[r²SCAN] K2TiSi3O9 [P63/m]: mean atomic volume = 13 Å3/atom; vs lab value: volume 13.14 Å³/atom (diffraction)
[r²SCAN] ZnNi6Mn [P4/mmm]: root mean square Fermi velocity = 4.75 10⁵ m/s, plasma frequency ω_p along a = 5.44 eV, b-axis plasma frequency = 5.44 eV, unscreened plasma frequency along c = 5.69 eV
[r2SCAN, harmonic] ScTi2N3 [Immm]: frequency of the lowest-lying optic mode at the Brillouin-zone centre (r²SCAN, imaginary taken as negative) = 217 cm-1, maximum Γ-point phonon frequency ω_max (r²SCAN, no non-analytic term correction) = 607 cm-1, r2SCAN minimum phonon frequency ω_min over cell-doubling modes (< 0 if imaginary) = 153 cm-1, largest imaginary phonon frequency (r2SCAN, given as negative, 0 if none) = 0 cm-1, maximum phonon wavenumber at the r2SCAN level = 654 cm-1, average phonon frequency (r2SCAN) = 393 cm-1
[r2SCAN+rVV10] MoTiC2 [R-3m]: magnetic moment = 0.0 μB/atom
[a Pourbaix diagram (r2SCAN, with tabulated energies of ions and oxides)] Sc5Zr4N10 [C2/m], pH: 7: aqueous decomposition free energy ΔG_pbx at 0 V and pH 7 = 1.41 eV atom⁻¹, proportion of atoms other than O and H forming aqueous or gaseous species at 0 V and pH 7 = 53 %, volume ratio of oxygen-containing solid products to the parent phase at pH 7 and 0 V = 1.3
[r²SCAN] GdY3Te4I4 [Cmm2]: shear modulus = 11 GPa, Young modulus = 26 GPa
[r2SCAN, against HSE06's band edges] SrCaLaBiO6 [Pc], O vacancy: O vacancy donor level below the CBM = 1.72 eV, trap depth of the deepest defect level, relative to the nearest band edge = 1.84 eV
[r²SCAN] NiLa2Sb2 [P63/mmc]: E_f = -1.2 eV atom⁻¹
[r2SCAN+rVV10] USbTe [P4/nmm]: bulk modulus = 66 GPa
[r²SCAN] GaFe [P6/mmm]: E_f = -0.1 eV atom⁻¹
[r2SCAN+rVV10] NpTe3 [Cmcm]: crystallographic density D_x = 8.34 g/cc, formation energy with respect to competing phases = -25 meV atom⁻¹, atomization energy per atom = 4.07 eV atom⁻¹, DOS at the Fermi level = 0.28 per eV per atom
[HSE] BaSr2O3 [P-3m1]: computed bandgap = 4.2 eV